When orthorhombic Li3TaO4 [Pmn21, #31] (at 5 gigapascals) is calculated with DD-r2SCANH, the calculated band-gap energy is 6.89 eV. In experiments on Li3TaO4 (alloy, Fm-3m) at ambient pressure, the band gap is 4.65 eV. When Ga6As3P2Sb [Cm] (+3% uniaxial strain along [001], other dimensions held) is calculated with LC-ωPBE, the calculated band-gap energy is 4.92 eV. When hexagonal SrAuAs [P-6m2, #187] (-2.4% isotropic strain within the (0001) plane) is calculated with r2SCAN+SOC, the calculated band-gap energy is 0.00 eV. We ran r2SCAN+D3(BJ) on Mg2PbZnTe4 [Pm] (+0.5% uniaxial strain along [100]) and found that its calculated band-gap energy is 0.94 eV. We ran HSE06 hybrid DFT on cubic perovskite SrNbO3 (at 10 gigapascals) and found that its calculated band-gap energy is 0.00 eV. When C4H4O2 [P21] (at 2 GPa) is calculated with HSE06+D3, the calculated band-gap energy is 4.86 eV. We ran v2-sregTM on Co2Ni9As [P4/mmm] (-1.6% biaxial strain in the (001) plane) and found that its calculated band-gap energy is 0.00 eV. When hexagonal Al3O [P6322, #182] is calculated with MS0, the calculated band-gap energy is 0.00 eV.